[PBEsol] MgCu₂GeSe₄ (space group I4̄2m, no. 121), +3% [001] uniaxial strain (remark: doubtful: the gap is so narrow that the bands may be crossed or inverted): calculated smallest direct gap = 0.016 eV
[MGGAC] HfSiO4 (space group I41/amd), +1% biaxial strain in the (001) plane: calculated smallest direct gap = 6.314 eV
[HISS+SOC] PbMg₄SeTe₄ (space group I4/mmm, no. 139), under 4 GPa: calculated smallest direct gap = 1.016 eV
[HSE06] Mg₃Zn₂Se₂Te₃ (space group Imm2, no. 44): calculated smallest direct gap = 2.564 eV
[r2SCAN+D3(BJ)] AgIn₃P₂Se₂ (space group P4̄m2, no. 115): calculated smallest direct gap = 0.424 eV
[HSE06] ScGeIO₆ (space group P312, no. 149), with the lattice vectors of ScPbIO₆: calculated smallest direct gap = 3.485 eV
[HISS] orthorhombic LaGaO₃, under biaxial strain of +0.75% in the (001) plane: calculated smallest direct gap = 6.469 eV; vs measured: unstrained LaGaO3 (Pnma): band gap 4.4 eV
[DD-r2SCANH] CuAlTe2 (space group I-42d), at 1 GPa: calculated smallest direct gap = 2.233 eV; vs measured: CuAlTe2 (I-42d) at ambient pressure: band gap 2.06 eV